Computed values

Within DFT-r2SCAN, monoclinic NiW2TiSi4 (space group No. 6) (+1.2% uniaxial strain along [010]) is found to have a longest Ti–neighbour distance in the first coordination sphere of 2.719 Å.
Within DFT-r2SCAN, Co2PtPd (space group P4/mmm) is found to have a density of states within about 0.2 eV of the Fermi energy of 0.785 states/eV per atom, a spin polarisation near the Fermi level of -63.64 %, an elastic modulus C11 of 416.1 GPa, an elastic modulus C12 of 73.11 GPa, an elastic modulus C13 of 149.8 GPa and an elastic modulus C33 of 301.4 GPa.
HfFeNi6 (space group P4/mmm) (+1% uniaxial strain along [001]) was studied in AM05, where its density of states within about 0.2 eV of the Fermi energy equals 0.559 states/eV per atom, its spin polarisation near the Fermi level equals -31.00 % and its highest spin moment of any atom equals 2.980 μ_B.
A sheet of ZrSnSSe3 (+2% uniaxial strain in its plane, at right angles to a shortest lattice vector) was studied in DFT-r2SCAN (remark: doubtful), where its CBM depth below vacuum equals 5.88 eV.
Within DFT-HSE06, tetragonal MnCs2F5 (space group No. 123) (+0.5% biaxial strain in the (001) plane) (remark: not the ground state) is found to have a calculated bandgap energy of 3.19 eV.
Within DFT-r2SCAN, monoclinic In2Cu2S3Te (space group No. 5) (at 2 GPa) is found to have a mean atomic volume of 22.6 Å³/atom.
Within LDA (VWN), orthorhombic AgCsO2 (space group No. 47) is found to have an average electron effective mass of 0.87 m0.
In experiments on unstrained Ni2SiO4 (Pnma), the ordered moment is 2.03 μB (for Ni, 2 K, neutron powder diffraction). γ-Ni2SiO4 (+2% biaxial strain in the (001) plane) was studied in r2SCAN+rVV10, where its highest spin moment of any atom equals 1.668 μ_B.
Within vdW-DF, tetragonal WNb3Ta4 (space group No. 123) (+1.6% uniaxial strain along [100]) is found to have a density of states within about 0.2 eV of the Fermi energy of 1.271 states/eV per atom.
rhombohedral Hg2Zn3STe4 (space group No. 160) was studied in vdW-DF3-opt2, where its mean atomic volume equals 29.5 Å³/atom.
A15 PbV3 (space group No. 223) was studied in DFT (LDA) (remark: doubtful: it includes the strain energy of another functional's geometry), where its E_form equals 0.18 eV/atom.
Within WC, rhombohedral ScH3 (space group No. 167) (at 10 GPa) is found to have a calculated bandgap energy of 0.00 eV.
monoclinic Al4La3Ge2 (space group No. 12) was studied in DFT-PBEsol, where its mean atomic volume equals 23.4 Å³/atom.
tetragonal Ba3AsClBr2 (space group No. 123) was studied in DFT-r2SCAN, where its average electron effective mass equals 0.41 m0.
Within BEEF-vdW, trigonal Sn3S2Te4 (space group No. 156) (on the lattice of Zr3S2Te4) is found to have a density of states within about 0.2 eV of the Fermi energy of 0.360 states/eV per atom.
cubic Cd7Pt (space group No. 225) was studied in DFT-HSE06, where its calculated bandgap energy equals 0.00 eV.
tetragonal ordered Hf0.25Zr0.75O2 (space group No. 121) (+1.5% biaxial strain in the (100) plane) was studied in PET-OMat-S (machine-learned potential), where its E_strained − E_unstrained equals 5.594 meV/atom and its average in-plane stress (tensile positive) equals 4.974 GPa.
Within DFT-r2SCAN, Sr4In2C (space group I41/amd) is found to have a density of states within about 0.4 eV of the Fermi energy of 0.886 states/eV per atom.
Within DFT-PBEsol, orthorhombic CdNa2Br4 (space group No. 65) (-2.25% uniaxial strain along [001], other dimensions held) is found to have a strong-absorption onset (α = 10 μm⁻¹) of 4.205 eV, a reflectance R at λ = 589 nm of 11.04 %, a real part of the complex refractive index at 589 nm of 1.995, an extinction coefficient k at 589 nm of 0.000, a real part of the complex refractive index at 193 nm of 2.458 and an extinction coefficient k at 193 nm of 1.249.
Within BEEF-vdW, trigonal Tl2PtF6 (space group No. 164) is found to have an incompressibility of 18 GPa.
orthorhombic InB3N4 (space group No. 38) (+1.5% biaxial strain in the (010) plane) was studied in DFT-PBEsol, where its mean atomic volume equals 9.9 Å³/atom.
Within DFT-PBEsol, Fe3Co2Al3 (space group R3m) (at 6 GPa) is found to have a mean atomic volume of 10.8 Å³/atom.
As measured, unstrained ZrS3 (monoclinic, P21/m) has an optical gap of 2.17 eV (single crystal, optical transmission). Within MN12-SX, ZrS3 (space group Cmcm) (+0.5% uniaxial strain along [001]) is found to have a calculated bandgap energy of 2.05 eV.
Within GW (G₀W₀@PBE), Cl (space group C2/m) is found to have a calculated direct band gap of 4.553 eV.